Simulation summary

AgZn3 [No. 194]; PBEsol; thermal pressure coefficient at 300 K (PBEsol) 6.87 MPa/K; bulk modulus times the square of the mean linear thermal expansion coefficient at 300 K (PBEsol) 47.3 J/(m³ K²)
Na5TaO5 [No. 15]; HSE06; calculated band gap 4.1 eV
K2GeF6 [No. 164]; r2SCAN, of the electrons alone, at long wavelengths; Δn 0.012; refr. index 1.434 [experimental value: refractive index = 1.381 (at 589 nm, least principal value)]
Cu2GeS3 [C2221]; HSE06; calculated band gap 1.4 eV [experimental value: Cu2GeS3 (Cc): band gap = 1.65 eV (powder, 295 K, quantum-efficiency edge)]
Zr3Ru3SiP2 [No. 189]; r²SCAN; average volume per atom 15 Å3/atom
Li2MgO2 [No. 164]; r2SCAN+rVV10; calculated band gap 5.9 eV
CaPbTi2O6 [No. 146]; HSE06; calculated smallest valence-to-conduction band separation at the same k-point 3.55 eV; calculated band gap with SOC 3.38 eV
Y2AsTe [No. 166]; r²SCAN; formation energy -1.8 eV per atom